DFT-PBEsol predicts that perovskite RbMnF3 (Pm-3m) has a lattice parameter a of 4.206 angstrom, a volumetric mass density of 4.404 g/cm3, an average nearest-neighbor distance ⟨dNN⟩ of 2.277 angstrom, a minimum first-shell distance around Rb of 2.974 angstrom and a maximum distance from Rb to its first-shell neighbors of 2.974 angstrom. In the lab, RbMnF3 (Pm-3m) shows a = 4.25 Å (cubic, X-ray diffraction) and a density of 4.3 g/cm³ (298 K, X-ray density).
DFT-PBEsol predicts that hexagonal Ba1 S3 Zr1 (P63/mmc) (remark: doubtful: it includes the strain energy of another functional's geometry) has a heat of formation of -1.83 eV atom⁻¹.
PBE+D3(BJ) predicts that rhombohedral B1 C1 Sn1 V1 (R3m) has a heat of formation of 0.24 eV atom⁻¹.
DFT (LDA) predicts that PtSeTe (P3m1) has a density of states within about 0.2 eV of the Fermi energy of 0.343 states/eV per atom and a mean carrier speed at the Fermi energy of 5.482 10⁵ m/s.
HSE06@PBE predicts that orthorhombic Hf1 O6 Si2 (C222) has a theoretical direct gap Eg,dir of 6.902 eV.
DFT (LDA) gives 3R-MoS2 (R3m) (at 1 GPa) (remark: without LO-TO splitting) an ω_max(Γ) of 473 cm⁻¹. When MoS2 (P63/mmc) at ambient pressure is measured, the highest zone-centre phonon is 470 cm⁻¹ (300 K, infrared reflectivity).
DFT-PBEsol gives trigonal Cd2 Mg1 S4 Zn1 (P3m1) an atomic volume of 22.8 Å^3/atom.
DFT-r2SCAN gives a two-dimensional crystal of Ga1 In1 Te2 (remark: doubtful) an ionization potential of 5.61 eV.
r2SCAN+rVV10 predicts that rhombohedral Mg1 O2 Zn1 (R3m) has an atomic volume of 11.7 Å^3/atom.
GFN1-xTB (tight binding) predicts that trigonal Al1 Ga1 In1 P3 (P3m1) has an atomic volume of 23.1 Å^3/atom.
GFN1-xTB (tight binding) gives tetragonal Ge1 N8 Si5 (I-4) (+1.5% strain applied along the [110] axis) an E_strained − E_unstrained of 2.035 meV atom⁻¹ and an axial stress under uniaxial loading (tensile positive) of 4.112 GPa.
DFT-PBE predicts that a two-dimensional crystal of Cl6 Cr1 V1 (+1% in-plane uniaxial strain perpendicular to the shortest lattice vector) (remark: doubtful: the cells may differ in a second way, such as a distortion that only some of them made, so their differences needn't come from the stated change) has an E_strained − E_unstrained of -3.470 meV atom⁻¹ and a uniaxial membrane stress (negative in compression) of 0.399 N/m.
DFT-PBEsol predicts that monoclinic Ge1 N4 Si1 Zn2 (Pc) has a harmonic mean of the directional hole effective masses of 1.062 m_0.
DFT (LDA) gives rhombohedral O3 Pb1 Ti1 (R3m) (remark: without LO-TO splitting) an ω_max(Γ) of 576 cm⁻¹. Experiment gives O3 Pb1 Ti1 (tetragonal, P4mm) a highest zone-centre phonon of 794 cm⁻¹ (single crystal, A1(LO3) mode, Raman).
DFT-PBEsol gives orthorhombic Pd1 Pt3 Zn4 (Pmm2) ((001)-plane biaxial strain: +2.25%) a maximum distance from Pd to its first-shell neighbors of 2.812 angstrom and a strain along the (001) plane normal of -3.267 %.
LAK gives tetragonal Pd2 Si2 Th1 (I4/mmm) ((001)-plane biaxial strain: +0.8%) a density of states within about 0.2 eV of the Fermi energy of 0.414 states/eV per atom.